Calculated properties

InCdGaF$_{6}$ (indium cadmium gallium fluoride) [P312, No. 149], +3.6% biaxial strain in the (0001) plane by DFT (r2SCAN) (remark: without LO-TO splitting) → maximum zone-center phonon frequency (no LO-TO splitting) 493 1/cm
MgCu2Al3 [P4/mmm] by DFT-PBEsol → resistivity–mean free path product in the basal plane 8.612 10⁻¹⁶ Ω m², out-of-plane (c-axis) ρλ product 10.98 10⁻¹⁶ Ω m², VRH Poisson's ratio 0.259, polycrystalline longitudinal sound velocity 6.122 km s⁻¹, polycrystalline transverse sound velocity 3.494 km s⁻¹, Debye temperature derived from elastic moduli 470.6 K
LiO [P42/mnm], +1.6% uniaxial strain along [100], other dimensions held by PET-OMat-S (machine-learned potential) (remark: without LO-TO splitting) → maximum zone-center phonon frequency (no LO-TO splitting) 839 1/cm; vs measured: unstrained LiO (P63/mmc): highest zone-centre phonon = 790 cm⁻¹ (powder, Raman)
chalcopyrite copper aluminium disulphide, -1.5% biaxial strain in the (110) plane by HISS → mean atomic volume 18 Å^3/atom; vs measured: unstrained CuAlS2 (I-42d): volume = 18.57 Å³/atom (diffraction)
CdMg$_{2}$S$_{2}$Se [Cmc2$_{1}$, No. 36] by SCAN → electron effective mass 0.24 m_e
Ba$_{2}$IrH$_{5}$ (barium iridium hydride) [I4mm, No. 107] by DFT (LDA) → heat of formation -0.8 eV/atom
AsB$_{5}$PSb$_{3}$ [R3m, No. 160], +0.75% biaxial strain in the (10-10) plane by DFT (r2SCAN) → mean atomic volume 16 Å^3/atom
calcium disulphide (CaS$_{2}$) [Immm, No. 71] by DFT-PBEsol (remark: without LO-TO splitting) → maximum zone-center phonon frequency (no LO-TO splitting) 459 1/cm